First-principles data

Cu1 Li1 S4 Sc2 in I-42m by DFT-r2SCAN → theoretical band gap 1.92 eV
Be1 Te3 Zn2 in P3m1, at 1.5 GPa by HSEsol → theoretical band gap 2.57 eV
Al2 In1 Mg3 Y6 in Immm, +1.5% shear strain between [010] and [001] by DFT-PBEsol → theoretical band gap 0.00 eV
Cu1 Ga1 Hf2 in Fm-3m by DFT-HSE06 → theoretical band gap 0.00 eV
ordered CdS0.25Se0.75 in R3m, -2% biaxial strain in the (0001) plane by HISS → theoretical band gap 1.92 eV
ordered MgGeP1.5As0.5 in C2 by DFT-r2SCAN → theoretical band gap 1.66 eV
Ag1 Ba2 in I4/mcm, on the lattice of Ca2Ag by rev-vdW-DF2 → theoretical band gap 0.00 eV
K1 Na1 Sc1 Te4 Y1 in P2/m by HISS → theoretical band gap 2.04 eV
PbSe (lead monoselenide) in P63mc by DFT-HSE06 → theoretical band gap 0.37 eV; vs measured: PbSe (Fm-3m): band gap 0.27 eV (approximate)
O1 Sc4 Se3 in Cmmm, on the lattice of Sc4CSe3 by DFT-HSE06 → theoretical band gap 0.00 eV
Be1 Cd1 S1 Se1 in P-4m2 by DFT-r2SCAN → theoretical band gap 2.22 eV
F4 Lu1 S4 Sc3 in I4mm, +2.25% biaxial strain in the (110) plane, other dimensions held by DFT-HSE06 → theoretical band gap 1.75 eV
F5 Ga1 K2 in P4/mmm, on the lattice of K2AlF5 by DFT (LDA) → theoretical band gap 6.07 eV
CoSnSb in F-43m by DFT-HSE06 → theoretical band gap 0.00 eV
Cu2 Sr1 Te2 in I4/mmm by LDA (VWN) → theoretical band gap 0.32 eV
Ag1 Au1 La1 Li1 in R3m, on the lattice of LaPdAuAg by DFT-HSE06 → theoretical band gap 0.00 eV
Au2 Sn1 in I4/mmm by DFT-HSE06 → theoretical band gap 0.00 eV
Au1 Ni1 Sn1 in I4/mmm, -0.75% uniaxial strain along [100] by HISS+SOC → theoretical band gap 0.00 eV
K2 Na2 O1 Se1 in P4mm by DD-r2SCANH → theoretical band gap 4.15 eV
ordered Cd0.6Hg0.4S0.2Te0.8 in R3m by r2SCANh+SOC → theoretical band gap 0.41 eV
Cs2TiF6 in P-3m1 by DFT-HSE06 → theoretical band gap 7.20 eV
Cu2GeS3 (copper germanium sulphide) in Imm2 by optB86b-vdW → theoretical band gap 0.00 eV; vs measured: Cu2GeS3 (Cc): band gap 1.59 eV (exciton photoluminescence)
Cd1 Na1 P1 in P-6m2 by HSE03 → theoretical band gap 0.44 eV
Cl1 F3 Pt2 S2 in P1 by DFT-HSE06 → theoretical band gap 3.08 eV